Ta$_2$PtCu (P4/mmm, #123) by PBE → average volume per atom 16.2 Å^3/atom
Cs$_2$LiMnC$_6$N$_6$ (Fm-3m, #225), uniaxial strain ε = -2% along [110] by PBE (remark: doubtful) → DOS within ~0.4 eV of E$_F$ 0.218 states/eV per atom, near-E$_F$ spin polarization -99.90 %
YAl2 (Fd-3m) by r2SCAN → lowest Γ-point phonon frequency excluding acoustic modes (imaginary reported as negative) 165.3 cm-1
Ga$_2$AlBN$_4$ (Cm, #8) by BLYP → computed energy band gap 2.80 eV
MgSnCSe (R3m, #160), uniaxial strain ε = -2.4% along [11-20] by PBEsol → lowest Γ-point phonon frequency excluding acoustic modes (imaginary reported as negative) 88.33 cm-1
Zn$_2$Cd$_3$Sn$_3$O$_8$ (P4mm, #99) by PBE+D3(BJ) → unit-cell parameter a 4.025 Å, unit-cell edge length c 15.87 Å, crystal density 6.148 g/cm^3, average nearest-neighbor distance 2.166 Å, smallest first-neighbour distance of tin 2.252 Å, longest center-to-vertex distance in the Sn coordination polyhedron 2.293 Å
SrAl$_2$TiO$_6$ (I-42m, #121) by PBEsol+U → computed min. direct gap 1.784 eV
InGaP$_2$ (P3m1, #156), biaxial ε$_∥$ = -2.4%, (0001) plane by GFN1-xTB (tight binding) (remark: without LO-TO splitting) → maximum zone-center phonon frequency (no LO-TO splitting) 354 cm-1 [measured: unstrained InGaP2 (alloy, F-43m): highest zone-centre phonon 372 cm⁻¹ (infrared transmission)]
zinc blende ZnS by MACE-MPA-0 (machine-learned potential) → Hill shear modulus 31.00 GPa, Young's modulus (Voigt–Reuss–Hill average) 81.16 GPa, relative energy E$_{rel}$ (reference: R3m structure) -4.00 meV per atom [measured: shear modulus 31.5 GPa (sphalerite, 298 K), Young's modulus 74.5 GPa (zinc blende)]
tetragonal BiOBr, biaxial ε$_∥$ = +0.8%, (001) plane by MACE-MPA-0+D3(BJ) (machine-learned potential) → E$_{strain}$ 1.205 meV per atom, ⟨σ$_∥$⟩ (tension positive) 1.164 GPa
NaCrO$_2$ (C2/m, #12), biaxial ε$_∥$ = -1.5%, (001) plane by PBEsol (remark: doubtful) → average electron effective mass 1.82 m₀
TlAlO2 (Fd-3m), on the lattice of CsAlO2 by PBEsol → average nearest-neighbor distance 2.160 Å, average of the 20 shortest interatomic distances from the Tl site 3.426 Å
In3AlO6 (R3) by WC (remark: doubtful) → harmonic mean of the directional hole effective masses 1.681 m₀
SnSi$_2$ (Cm, #8) by r2SCAN+D3(BJ) → computed energy band gap 0.00 eV
AuMn (Pm-3m) by WC (remark: not the ground state) → average volume per atom 16.0 Å^3/atom
wurtzite CdS by PBE+D3(BJ) → lowest Γ-point phonon frequency excluding acoustic modes (imaginary reported as negative) 37.33 cm-1